Q: What does DFT-LDA give for Bi substituting for Al in double perovskite Sr2AlTaO6 (1 in 4) (remark: doubtful: it includes the strain energy of another functional's geometry)?
A: The substitution energy is 9.10 eV.

Task: estimate the GGA-PBEsol result for Ba3CaAu2O4Cl2 (#6).
Answer: static dielectric constant 9.8

Task: estimate the r2SCAN+rVV10 result for BaCo3NiO8 (#166) (remark: doubtful: the k-points may have missed a band edge, or a crossing of bands).
Answer: calculated ε(lowest unoccupied) − ε(highest occupied) 0.102 eV

Task: estimate the GGA-PBEsol result for CdSnBeSe3 (#11).
Answer: crystallographic density Dx 5.387 g/cm3, average nearest-neighbour interatomic distance 2.520 Å, unit cell dimension a 8.279 Å, b-axis lattice constant 3.876 Å, unit-cell edge length c 9.295 Å and β angle of the conventional unit cell 99.57 degrees

Q: What does r²SCAN give for CaIrO3-type MgSiO3?
A: The volume is 8.1 Å^3/atom.
In experiments on MgSiO3 (Pbca), the volume is 10.43 Å³/atom (diffraction).

Q: What does HSEsol give for a (010)-oriented Ba2CN2Br2 surface (#12) (11.5 Å thick film)?
A: The ionization potential is 5.34 eV.

Q: What does r²SCAN give for P incorporated on the Ge sublattice (PGe) (site 2 of 6) in PbSi5Ge6 (#156) (site fraction 1/18)?
A: The N(E) within ~0.4 eV of EF is 0.181 states/eV per atom.

Task: estimate the AM05 result for a (101)-oriented Ta2Ru3Al surface (#123) (5.9 Å thick film).
Answer: E_vac − EF 3.43 eV

Task: estimate the GGA-PBEsol result for Zn substituting for Al in Rh3Ga2Al2 (R-3m) (1 in 8).
Answer: substitution energy 1.12 eV

Task: estimate the DFT-LDA result for a (001)-oriented LaScO3 surface (#11) (6.4 Å thick film).
Answer: electron affinity χ 2.16 eV

Q: What does PET-OMAD-S (machine-learned potential) give for a neutral Si vacancy defect (VSi) (site 4 of 7) in Ge9Si7 (#25) (32-atom supercell, Ge-rich conditions)?
A: The E_f is 2.53 eV.

Q: What does r²SCAN give for a (001)-oriented Au3CuIn surface (#59) (15.6 Å thick film)?
A: The N(E) within ~0.2 eV of EF is 0.413 states/eV per atom.

Q: What does GGA-PBEsol give for a neutral Ga vacancy (site 2 of 3) in InGa5As6 (P-4m2) (24-atom cell, from the pure elements)?
A: The E_f is 3.32 eV.

Q: What does HSE give for the (110) surface of Y2PtIn (P4/mmm) (7.5 Å film)?
A: The E_vac − EF is 3.52 eV.

Task: estimate the r²SCAN result for Na10CuAgAs4 (#10).
Answer: mean Ag–neighbor distance (2 nearest neighbors) 2.480 Å and mean Cu–neighbor distance (2 nearest neighbors) 2.298 Å

Task: estimate the MS0 result for a (010)-oriented Ba5RhAu2 surface (#55) (13.4 Å thick film) (remark: doubtful: the cells may differ in a second way, such as a distortion that only some of them made, so their differences needn't come from the stated change).
Answer: E_vac − EF 2.30 eV